Simulation summary

[r2SCAN] Ba2TiVO6 [I41/amd]: volume per atom = 12.6 Å3/atom
[r2SCAN+U] AgCo2O4 [R-3m]: volume per atom = 10.6 Å3/atom
[r2SCAN+U] TiTaO3 [P1]: volume per atom = 11.7 Å3/atom
[LDA] Cu3Au-type VPt3: volume per atom = 14.2 Å3/atom; vs measured: volume = 14.59 Å³/atom (diffraction)